DFT results

In2SeS, 2D form, +2% in-plane uniaxial strain perpendicular to the shortest lattice vector | DFT-PBEsol | lowest optical phonon at the zone centre (negative if imaginary): 38.52 cm⁻¹
In3GaTe4 (No. 97), (001) plane strained biaxially by +3%, remaining dimensions unchanged | DFT-r2SCAN | energy relative to the unstrained cell: 8.027 meV/atom | mean in-plane stress, positive in tension: 1.272 GPa
MoReS2Se2 (P-6m2), +0.8% biaxial strain in the (0001) plane | PBE+D3(BJ) | volume: 18.2 Å³ per atom
β-LiVAsO5, uniaxial strain ε = +0.75% along [100] | DFT-PBE | volume: 11.9 Å³ per atom [expt.: unstrained LiVAsO5 (Pnma): volume 11.39 Å³/atom (diffraction)]